- lanthanum trialuminide in Pm-3m, no. 221: optB86b-vdW formation enthalpy -0.33 eV per atom [expt.: LaAl3 (P63/mmc): formation enthalpy = -176 kJ/mol (powder, direct calorimetry)]
- Ca4CdCuO6 in C2/m: TPSS (remark: doubtful: it includes the strain energy of another functional's geometry) formation enthalpy -2.17 eV per atom
- Rb2SeCl6 in Fm-3m, no. 225: r²SCAN formation enthalpy -1.32 eV per atom
- Mg2IrPtCu4 in I4/mmm: r²SCAN formation enthalpy -0.26 eV per atom
- Pt-Pd-Al compound Pt2PdAl in P4/mbm, no. 127: mBEEF formation enthalpy -0.78 eV per atom
- BaCu2Te2 in P-3m1: BEEF-vdW formation enthalpy -0.69 eV per atom
- MgGeAsP in I212121, no. 24: PBEsol formation enthalpy -0.26 eV per atom
- scandium tantalum niobium oxide (Sc6TaNbO2) in Fm-3m, no. 225: r2SCAN+rVV10 formation enthalpy -1.17 eV per atom
- In4As2PSb in I-4, no. 82: AM05 formation enthalpy -0.17 eV per atom
- CaCo2Si2N in I4/mmm, no. 139: MS2 (remark: doubtful: it includes the strain energy of another functional's geometry) formation enthalpy -0.66 eV per atom
- Au2CaSnSe2Te2 in C2, no. 5: rev-vdW-DF2 (remark: doubtful: it relaxed to a cell whose proportions differ from the given one's by over 8%) formation enthalpy -0.47 eV per atom
- Fe4Pt5 in I4/mmm: HSE06 (remark: doubtful) formation enthalpy -0.45 eV per atom
- Al2Si2O7 in C2/m, no. 12: HSE06 formation enthalpy -2.94 eV per atom [expt.: Al2Si2O7 (metakaolinite): formation enthalpy = -792.7 kcal/mol (298 K)]
- GeBiTe3 in P-31m: MACE-MPA-0+D3(BJ) (machine-learned potential) formation enthalpy -0.16 eV per atom
- SnPbGeCSi8 in P1: TM (remark: doubtful: it includes the strain energy of another functional's geometry) formation enthalpy 0.24 eV per atom
- La-Pt-Au compound LaPtAu2 in I4/mmm, no. 139: mBEEF formation enthalpy -0.71 eV per atom
- In4PAs3 in Pmm2, no. 25: HSE06 formation enthalpy -0.36 eV per atom
- GaB2P2Sb in P3m1, no. 156: PBEsol formation enthalpy 0.04 eV per atom
- lanthanum zirconium bismuth oxide (LaZrBiO6) in P312, no. 149: MACE-MPA-0 (machine-learned potential) formation enthalpy -2.56 eV per atom
- Ca-Pd-Pt-Ag compound CaPd2Pt2Ag in Imm2, no. 44: SevenNet-0 (machine-learned potential) formation enthalpy -0.46 eV per atom
- Ta2W2Cu in I4/mmm: PBEsol formation enthalpy 0.06 eV per atom
- titanium palladium antimonide (Ti6PdSb2) in P-62m, no. 189: optB86b-vdW formation enthalpy -0.43 eV per atom
- BaSrPtCl in P21/m: optB86b-vdW (remark: doubtful: it includes the strain energy of another functional's geometry) formation enthalpy -1.49 eV per atom
- Rb2NaAgTiSe4 in C222, no. 21: LAK formation enthalpy -1.22 eV per atom